DFT-r2SCAN predicts that AlInN3Sc [P3m1] has a calculated largest Eg near the Fermi energy of 2.106 eV and a calculated gap between the highest occupied and lowest unoccupied levels of 2.106 eV.
DFT-r2SCAN predicts that an arsenic dopant on an oxygen site in HLaO [P4/nmm] (1 in 8) (remark: doubtful) has a calculated largest Eg near the Fermi energy of 0.728 eV.
PBE0@PBE predicts that C substituting for N (next to 3 Sn) in Sn3Ge3N8 [R3] (1 in 16) has a calculated largest Eg near the Fermi energy of 2.186 eV, a calculated gap between the highest occupied and lowest unoccupied levels of 2.186 eV, a total spin moment per cell of 1 μB and a maximum spin magnetic moment on a single atom of 0.235 μB.
rVV10 predicts that a neutral missing antimony atom (site 2 of 2) in GeSb4SnTe8 [C2/m] (42-atom cell) has a calculated largest Eg near the Fermi energy of 0.322 eV and a calculated gap between the highest occupied and lowest unoccupied levels of 0.000 eV.
DFT-PBE gives a tungsten dopant on a tantalum site (site 2 of 2) in LaO8Ta2Y [P2] (1 in 4) a calculated largest Eg near the Fermi energy of 3.027 eV and a calculated gap between the highest occupied and lowest unoccupied levels of 0.409 eV.
DFT-PBE predicts that a silver dopant on a cadmium site in Cd2Te3Zn [Cm] (1 in 10) has a calculated largest Eg near the Fermi energy of 0.843 eV and a calculated gap between the highest occupied and lowest unoccupied levels of 0.000 eV.
When undoped GeS (phase not stated) is measured, the band gap is 1.65 eV (indirect, bulk). SCAN predicts that an antimony dopant on a sulfur site in GeS (germanium(II) sulfide) [R3m] (under -3% of biaxial strain in the (0001) plane, 6.25% Sb) has a calculated largest Eg near the Fermi energy of 0.297 eV and a calculated gap between the highest occupied and lowest unoccupied levels of 0.000 eV.
When CuCrO2 (R-3m) is measured, the band gap is 3.2 eV. PW91 predicts that CuCrO2 (copper(I) chromite) [C2/m] has a calculated largest Eg near the Fermi energy of 1.366 eV and a calculated gap between the highest occupied and lowest unoccupied levels of 1.366 eV.
DFT-r2SCAN predicts that a neutral native oxygen interstitial in Al2GaInO6 [R3] (40-atom cell) has a calculated largest Eg near the Fermi energy of 3.501 eV and a calculated gap between the highest occupied and lowest unoccupied levels of 3.501 eV.
DFT-r2SCAN predicts that a copper dopant on a zinc site (site 4 of 5) in MgS6Zn5 [Cm] (1 in 15) has a calculated largest Eg near the Fermi energy of 2.489 eV and a calculated gap between the highest occupied and lowest unoccupied levels of 0.000 eV.
DFT-r2SCAN gives a vanadium dopant on a zirconium site (site 3 of 3) in C2SiZr [P3m1] (11.1% V) a calculated largest Eg near the Fermi energy of 0.328 eV and a calculated gap between the highest occupied and lowest unoccupied levels of 0.000 eV.
HSE06@PBE predicts that neutral interstitial argon in AlIn2P3 [P3m1] (24-atom cell) has a calculated largest Eg near the Fermi energy of 0.687 eV and a calculated gap between the highest occupied and lowest unoccupied levels of 0.687 eV.
DFT-PBE gives Hf2Sn6PS15 [C2/m] (middle pair) (remark: doubtful) a calculated largest Eg near the Fermi energy of 0.307 eV.
DFT-HSE06 gives neutral antisite tin on the silicon sublattice (site 4 of 4) in ordered Sn0.2Si0.8C [P3m1] (30-atom cell) a calculated largest Eg near the Fermi energy of 1.418 eV and a calculated gap between the highest occupied and lowest unoccupied levels of 1.418 eV.
DFT-r2SCAN predicts that a neutral missing lithium atom in H4Li2Pt [I4/mmm] (28-atom cell) has a calculated largest Eg near the Fermi energy of 2.219 eV and a calculated gap between the highest occupied and lowest unoccupied levels of 0.000 eV.
In the lab, MgO3Zn2 (alloy, P63mc) shows a band gap of 3.99 eV (film, optical transmission). r2SCAN+D4 gives MgO3Zn2 [Cm] a calculated largest Eg near the Fermi energy of 2.086 eV and a calculated gap between the highest occupied and lowest unoccupied levels of 2.086 eV.